First-principles data

According to r²SCAN shifted to the HSE06 gap, bridgmanite (MgSiO3) (Pnma) has an onset of direct absorption at 1 per μm of 8.12 eV, a calculated onset above band gap of 0.18 eV, an onset of direct absorption at 10 per μm of 8.73 eV, a direct absorption at 589 nm of 0.00 per μm and an efficiency of an ideal solar cell 0.5 μm thick by direct absorption of 0.0 %.
At the r²SCAN+rVV10 level, Ba6Pt2AsI3 (C2/m) shows a mean Bader charge (Ba) of 1.29 e, a mean Bader charge (Pt) of -1.68 e, a mean Bader charge (As) of -1.83 e and a mean Bader charge (I) of -0.84 e.
At the r²SCAN+rVV10 level, K7O2BrCl2 (I4/mmm) shows an electron density of states mass of 0.48 m_e, an effective density of conduction states at 300 K of 8.4e+18 per cm³, a distance to the next conduction band of 0.84 eV, a hole mass of 1.8 m_e, a hole density of states mass of 5.4 m_e and an effective density of valence states at 300 K of 3.1e+20 per cm³.
At the r²SCAN level, ScHf2Co2 (P4/mbm) shows a states at the Fermi level of 0.93 per eV per atom.
According to r²SCAN, LiPb2B5O10 (P21/m) has an electron effective mass of 0.74 electron masses.
According to r²SCAN, HfSnF6 (hafnium tin fluoride) (C2/m) has a calculated least direct gap of 4.95 eV and a calculated band gap with spin-orbit coupling of 4.81 eV.
At the r²SCAN with spin–orbit coupling level, Ag3TaF8 (silver tantalum fluoride) (C222) shows a valence spin splitting of 15 meV and a conduction spin splitting of 0.00 meV.
According to r²SCAN, Ce(IO3)2F2 (Pna21) has an elastic constant (C11) of 82.0 GPa, an elastic constant (C12) of 45.0 GPa, an elastic constant (C13) of 11.7 GPa, an elastic constant (C22) of 83.6 GPa, an elastic constant (C23) of 37.3 GPa and an elastic constant (C33) of 81.1 GPa.
When Mg(OH)F (Pnma) is measured, the volume is 9.10 Å³/atom (diffraction). According to r²SCAN, magnesium hydroxyfluoride (Mg(OH)F) (P212121) has a volume of 8.7 Å³ per atom.
At the r²SCAN level, Ti2As (titanium arsenide) (Pnma) shows a formation energy of -0.94 eV per atom.
According to r²SCAN+rVV10, Hg2CrTa2Se6 (C2/m) has a site moments (Cr) of 2.64 μB and a site moments (Ta) of -0.23 μB.
According to r²SCAN, intermetallic AuZn4Ga (Imma) has a states at the Fermi level of 0.25 per eV per atom.